First-principles data

Crystal & Space group & System & lab value & Functional & Average volume per atom [Å3/atom] \\
\hline
NbW3S3Se5 & Cm & -0.5% uniaxial strain along [001] & - & PBE+D3(BJ) & 19 \\
alpha-gold monoselenide & - & initialized in form 2 of C2/m & volume = 23.11 Å³/atom (diffraction) & PBE+D3(BJ) & 23 \\